Calculated properties

Pb2FeTaO6 in Fm-3m / PBE+U / volume: 13 Å³/atom
HfSnS$_2$Se$_2$ in P3m1, #156, under biaxial strain of -1.5% in the (0001) plane / PET-OMat-S+D3(BJ) (machine-learned potential) / volume: 23 Å³/atom
ScAlN2 in C2/m, -1.6% biaxial strain in the (010) plane / PBEsol / volume: 10 Å³/atom
hexagonal AsBrCd2 in P-6m2 / LDA / volume: 24 Å³/atom
BaPbSn2O6 in Amm2 / PBE / volume: 14 Å³/atom
ordered PbS$_{0.75}$Se$_{0.125}$Te$_{0.125}$ in R$\bar{3}$m, #166, -0.5% strain applied along the [0001] axis / WC / volume: 27 Å³/atom
ordered W$_{0.5}$Mo$_{1.5}$N in Imm2, #44, under biaxial strain of -1.6% in the (100) plane / PET-OMat-S (machine-learned potential) / volume: 12 Å³/atom
YRu$_2$Si$_2$ in I4/mmm, #139, P = 4 GPa / PET-OMat-S (machine-learned potential) / volume: 16 Å³/atom
Eu4Ag3InAs4 in P-6m2, at 1 GPa / MACE-MPA-0 (machine-learned potential) / volume: 24 Å³/atom
alpha-B$_6$O / MACE-MPA-0 (machine-learned potential) / volume: 7 Å³/atom; vs experiment: volume 7.34 Å³/atom (diffraction)
Ga$_3$AlIn$_2$N$_6$ in P31m, #157 / GFN1-xTB (tight binding) / volume: 14 Å³/atom
ordered W$_{0.75}$Mo$_{0.25}$S$_2$ in P$\bar{6}$m2, #187, under biaxial strain of +4.5% in the (0001) plane / GFN1-xTB (tight binding) / volume: 18 Å³/atom
Pd$_6$Ge$_2$Si in P$\bar{6}$, #174, under biaxial strain of +1.5% in the (0001) plane / r2SCAN / volume: 15 Å³/atom
Pb5GeSi2 in Cm / SevenNet-l3i5 (machine-learned potential) / volume: 35 Å³/atom
ordered HgS$_{0.8}$Se$_{0.2}$ in I$\bar{4}$m2, #119 / RPBE / volume: 29 Å³/atom
SnCO$_4$ in Cc, #9 / PET-MAD-S 1.6+D3(BJ) (machine-learned potential) / volume: 12 Å³/atom
cubic BaSnO3 in Pm-3m / r2SCAN / volume: 14 Å³/atom; vs experiment: volume 13.87 Å³/atom (diffraction)
ZrVSi2 in Pmc21 / PET-OMAD-S (machine-learned potential) / volume: 15 Å³/atom
MgZnSiO$_4$ in Imma, #74, under biaxial strain of -1.6% in the (001) plane / MACE-MPA-0 (machine-learned potential) / volume: 10 Å³/atom
A-type Y$_2$O$_3$ / vdW-DF-cx / volume: 13 Å³/atom; vs experiment: Y2O3 (Ia-3): volume 15.07 Å³/atom (298 K, diffraction)
ordered Hf$_{0.5}$Ti$_{0.5}$O$_2$ in Pmmn, #59, P = 10 GPa / PET-MAD-S 1.6 (machine-learned potential) / volume: 10 Å³/atom
FeB$_3$N$_4$ in P$\bar{6}$m2, #187, P = 1.5 GPa / PBE+D3(BJ) / volume: 10 Å³/atom
HfSi2C3 in P3m1 / rVV10 / volume: 12 Å³/atom
ZrNb$_3$O$_8$ in Cm, #8 / SevenNet-l3i5 (machine-learned potential) / volume: 14 Å³/atom